L10 iron platinum in P4/mmm, #123 by DFT-PBEsol → formation energy -0.19 eV per atom; vs measured: formation enthalpy -45.9 kJ/mol (give or take 0.02)
orthorhombic beryllium silicon nitride in Pna2_1, #33 by revPBE → formation energy -1.05 eV per atom
phenacite-type lithium orthomolybdate by hybrid DFT (HSE06) → formation energy -2.19 eV per atom; vs measured: formation enthalpy -1520 kJ/mol (298.15 K, National Bureau of Standards evaluation of thermochemical measurements)
AlB2-type VB2 in P6/mmm by optB86b-vdW → formation energy -0.76 eV per atom; vs measured: formation enthalpy -203.9 kJ/mol, or -0.7044 eV/atom (hexagonal)